Calculated properties

Crystal  Space group  System  Theory  Remark  Result  experiment
orthorhombic ordered Sn0.5Si0.5O2  Cmmm  uniaxial [100] strain of -1%  PBE+D3  -  energy relative to the unstrained cell 1.223 meV/atom; uniaxial stress, positive in tension -3.742 GPa  -
monoclinic Al6N5P  Cm  -  rev-vdW-DF2  -  calculated smallest direct gap 0.755 eV  -
rock-salt zinc monoxide  -  +1.6% (001) biaxial strain  WC  -  mean electron effective mass 0.18 m_e  unstrained ZnO (wurtzite, P63mc): electron mass 0.27 m_e
monoclinic scandium lutetium oxide (ScLuO3)  C2/m  -  MACE-MPA-0+D3(BJ) (machine-learned potential)  -  volume 12.0 Å³/atom  -
hexagonal ordered Ge0.75Si0.25  P-6m2  uniaxial [0001] strain of -2%  PET-OMAD-S (machine-learned potential)  -  volume 21.7 Å³/atom  -
trigonal VBGe2  P3m1  -  DFT (PBEsol)  -  volume 14.7 Å³/atom  -
LiGaSe2  I-42d  -  HSEsol  -  calculated band gap 3.12 eV  band gap 3.3 eV (powder, diffuse reflectance)
ScIn2AlO6  R3  -  MACE-MPA-0+D3(BJ) (machine-learned potential)  -  volume 11.5 Å³/atom  -
monoclinic strontium magnesium nitride (Sr3Mg3N4)  P2/m  -  DFT (PBEsol)  doubtful  density of states within about 0.2 eV of the Fermi level 0.037 states/eV per atom  -
rhombohedral ordered Sn0.4Ge0.2Si0.4  R3m  +1% (0001) biaxial strain  GFN1-xTB (tight binding)  -  volume 27.0 Å³/atom  -
GaAlB2N4  Cm  -1% biaxial strain in the (100) plane  DFT (r2SCAN)  -  lattice constant a 10.55 Å; lattice constant b 2.807 Å; lattice constant c 4.965 Å; density 4.425 g/cm³; mean distance to the nearest neighbour 1.662 Å; shortest distance from Ga to its first shell of neighbours 1.845 Å  -
tetragonal intermetallic Gd4Ni3Al16  P4/mmm  -  PBE+U  -  volume 17.9 Å³/atom  -